Simulation summary

Ga2AlPAs2 in P3m1 / PBEsol / hole effective mass (harmonic mean over directions) 0.144 m0 / VRH shear modulus G 44.48 GPa / polycrystalline Young's modulus (Hill) 111.5 GPa / elastic stiffness coefficient c11 143.5 GPa / elastic stiffness coefficient c12 46.39 GPa
CsGaS2-mC16 in C2/c / HSE06 / computed E_g 4.30 eV
HfPt2S6 in C2/m / rVV10 / ΔH_f -0.83 eV/atom
calcium rhenium fluoride CaReF6 in R-3 / PBEsol / total magnetic moment per atom 0.38 Bohr magnetons per atom
CaLa2SnO6 in R3 / MACE-MPA-0 (machine-learned potential) / volume 15.2 Å3/atom
Mo3W in Fm-3m / r2SCAN (remark: without LO-TO splitting) / ω_max(Γ) 231 cm-1
Hf6CNO in P312, -1.5% uniaxial strain along [1-100] / PET-OMAD-S (machine-learned potential) / elastic strain energy 2.770 meV per atom / longitudinal stress in uniaxial tension (+) or compression (−) -3.885 GPa
silver gallium oxide AgGaO2 in I-42d / PBEsol (remark: without LO-TO splitting) / ω_max(Γ) 716 cm-1; vs expt.: AgGaO2 (3-layer polytype, R-3m): highest zone-centre phonon 674 cm⁻¹ (powder, Raman)
Mg2GeO4 in Cmc2_1 / MACE-MPA-0+D3(BJ) (machine-learned potential) / K_0 158 GPa; vs expt.: Mg2GeO4 (Pnma): bulk modulus 124.6 GPa (powder, synchrotron XRD in a diamond-anvil cell)
yttrium hafnium boride YHfB4 in P6/mmm, 1 + 1 superlattice / r2SCAN / e-ph resistivity at 300 K (I ∥ ab) 7.445 μΩ-cm / dimensionless electron–phonon coupling λ_el-ph 0.276 / conduction-electron mean free path at 300 K 16.71 nm
4H(a)-TaSe2 / HSE06+D3(BJ) / density of states N(E) averaged over approximately E_F ± 0.4 eV 0.545 states/eV per atom
La-Sc-Cu-Ga compound LaScCu2Ga2 in P-3m1, at 3 GPa / r2SCAN / volume 18.7 Å3/atom
wurtzite BN, +2.4% uniaxial strain along [11-20], other dimensions held / mBJ / computed E_g 6.70 eV; vs expt.: unstrained BN (hexagonal, P63/mmc): band gap 6.4 eV (approximate)
rhodium antimonide Rh5Sb3 in Cmmm / HSE06 (remark: without LO-TO splitting) / ω_max(Γ) 262 cm-1
mercury telluride HgTe in P4_2/mnm, +0.5% biaxial strain in the (001) plane / PBEsol / elastic strain energy 0.289 meV per atom / average of the two in-plane principal stresses (tension taken as positive) 0.253 GPa
indium aluminum phosphide InAl2P3 in Immm / r2SCAN / volume 17.7 Å3/atom
Co-Ni-In compound CoNi3In4 in Im-3m / HSE06 / ΔH_f -0.18 eV/atom
B19 MoIr in Pmma, -2% biaxial strain in the (001) plane / LDA / density of states N(E) averaged over approximately E_F ± 0.2 eV 0.686 states/eV per atom / ⟨v_F⟩ 5.591 10⁵ m/s
Al2SeSTe in Cc / r2SCAN / wavenumber of the lowest-lying optical phonon at the Brillouin zone centre (negative if imaginary) 54.34 cm-1
CdCN2 in R-3m / revPBE0 / computed direct band gap 4.529 eV
Cu-In compound Cu2In in C2/c, +1.2% biaxial strain in the (010) plane / CHGNet 0.3.0 (machine-learned potential) / elastic strain energy 1.090 meV per atom / average of the two in-plane principal stresses (tension taken as positive) 0.960 GPa
rubidium scandium cadmium bromide RbScCdBr6 in P312 / HSE06 / computed E_g 4.29 eV
ordered BeSn0.5Si0.5As2 in I-4, -0.8% biaxial strain in the (110) plane / r²SCAN+rVV10 / volume 20.1 Å3/atom
CsZn4P2As in P4/mmm / PBEsol / K_0 42 GPa
indium gallium nitride In2Ga5N7 in I-4m2 / PBEsol (remark: doubtful) / one-third of the trace of the high-frequency dielectric tensor 7.180 / direction-averaged lattice contribution to the thermal conductivity at 300 K 73.16 W/(m K) / lattice contribution to the thermal conductivity normal to the c axis at 300 K 90.77 W/(m K) / isotropic average of the lattice thermal conductivity tensor at 300 K in the absence of isotopic disorder 82.25 W/(m K) / n_avg (long-wavelength limit, mean over directions) 2.680
C15 TiCo2 / PET-MAD-S 1.6 (machine-learned potential) (remark: without LO-TO splitting) / ω_max(Γ) 400 cm-1
B2NP in Pmn2_1, +3.6% shear strain between [100] and [010] / GFN1-xTB (tight binding) / computed E_g 1.74 eV
ordered W0.5Mo0.5S2 in P-6m2 / r²SCAN+D3(BJ) / computed direct band gap 1.587 eV; vs expt.: W0.5Mo0.5S2 (alloy, P63/mmc): smallest direct gap 1.85 eV (photoluminescence)
TiSTe in C2/m / vdW-DF2 (remark: without LO-TO splitting) / ω_max(Γ) 317 cm-1
TaInS2 in P-6m2, -1.2% uniaxial strain along [0001] / PBEsol / e-ph resistivity at 300 K (I ∥ ab) 44.25 μΩ-cm / phonon-limited resistivity along the c axis at 300 K 43.67 μΩ-cm / dimensionless electron–phonon coupling λ_el-ph 0.500 / conduction-electron mean free path at 300 K 7.554 nm
La2PtAg in P4/mmm / TM / density of states N(E) averaged over approximately E_F ± 0.2 eV 0.990 states/eV per atom / ⟨v_F⟩ 4.242 10⁵ m/s
Ti-Ag-Al compound TiAgAl2 in Fm-3m / r2SCAN / density of states N(E) averaged over approximately E_F ± 0.2 eV 0.794 states/eV per atom / ⟨v_F⟩ 3.020 10⁵ m/s